Simulation summary

CaScAlSiO6 (space group C2), holes by r2SCAN + spin-orbit coupling (remark: The holes are so heavy that they may hop rather than move in bands, which the calculation assumes) -> peak thermoelectric power factor per relaxation time at 300 K 5.4 ×10¹⁰ W/(m K² s), peak thermoelectric power factor per relaxation time at 600 K 5.2 ×10¹⁰ W/(m K² s), peak thermoelectric power factor per relaxation time at 900 K 5.2 ×10¹⁰ W/(m K² s)
CaCu2O4 (space group Pmna) by r2SCAN + spin-orbit coupling (remark: The undoped crystal's own electrons and holes change the coefficient by 10 μV/K or more up to 10¹⁹ per cm³ at 900 K, and the second set's often at heavier doping and lower temperature too. Those values, of which some even have their sign reversed, hang on the gap, and on giving electrons and holes the same relaxation time. r2SCAN usually makes a gap too narrow. HSE06 gives these bands a gap of 2.52 eV) -> Sa (undoped, 600 K) -587 uV/K, Sa (undoped, 900 K) -478 uV/K, intrinsic Seebeck coefficient along the b axis at 600 K 979 uV/K, intrinsic Seebeck coefficient along the b axis at 900 K 689 uV/K, Seebeck coefficient along c at zero doping and T = 600 K -891 uV/K, Seebeck coefficient along c at zero doping and T = 900 K -542 uV/K
Bi2TeS2 (space group R-3m) by r2SCAN+rVV10 and r2SCAN -> αe 0.585, electron polaron binding energy Ep 13 meV, electron polaron effective mass 0.21 m0, Fröhlich α (holes) 1.35, binding energy of the hole polaron 30 meV, polaronic hole mass 1.3 m0
Ba2MnNbO6 (space group I4/mmm), at 600 K by r2SCAN+U -> 3rd-order/2nd-order force ratio in percent for thermal displacements with classical statistics 21, four-phonon share of heat-carrying phonon scattering in per cent 14, percentage of κ_lat carried by phonon coherences 16
TiP2S8 (space group P-4n2), 600 K by r2SCAN+rVV10 -> lattice thermal conductivity (κl) along [100] 0.98 W/m·K, κ_lat (b axis) 0.98 W/m·K, lattice thermal conductivity along the c axis 0.51 W/m·K
NaBa3IrO6 (space group R-3c) by PBEsol+U -> high-frequency dielectric constant ε∞ 6.94, vibrational part of the static dielectric constant 10.5, refractive index n 2.63, linear birefringence 0.130, sub-bandgap reflectance 0.202, electronic polarizability 27.3 Å³ per formula unit
SnIrS (space group P21/c) by HSE06 + spin-orbit coupling -> intrinsic carrier concentration at 600 K 5.1e+16 cm⁻³, intrinsic carrier concentration at 900 K 1.1e+18 cm⁻³
Sr4BiPO (space group I4mm) by r2SCAN+rVV10 -> root-mean-square displacement of oxygen along the c axis at 298 K 0.113 angstrom, 298 K rms displacement ⟨u_⊥c²⟩^(1/2) of oxygen atoms 0.085 angstrom
AgInTe2 (space group I-42d), Ag 3d core level, reference: silver, in space group 225 by r²SCAN -> core-electron binding energy (CEBE) measured from the VB top 367.90 eV, chemical shift of the core level -0.40 eV, initial-state shift -1.09 eV, relaxation contribution to the binding energy shift 0.69 eV
AgSb(PO4)2 (space group P-3), holes by HSE06 + spin-orbit coupling -> peak thermoelectric power factor per relaxation time at 300 K 7.4 ×10¹⁰ W/(m K² s), peak thermoelectric power factor per relaxation time at 600 K 18 ×10¹⁰ W/(m K² s), peak thermoelectric power factor per relaxation time at 900 K 23 ×10¹⁰ W/(m K² s)
Li2SrSiO4 (space group P3121) by r²SCAN (remark: signs depend on the cell's orientation) -> e11 component of the piezoelectric stress tensor 0.19 C/m², e14 component of the piezoelectric stress tensor -0.03 C/m²
cubic BAs by r²SCAN (remark: without LO-TO splitting) -> highest-frequency Γ mode without LO–TO splitting 698 1/cm [measured: highest zone-centre phonon 697.7 cm⁻¹ (zinc blende, single crystal, Raman spectroscopy)]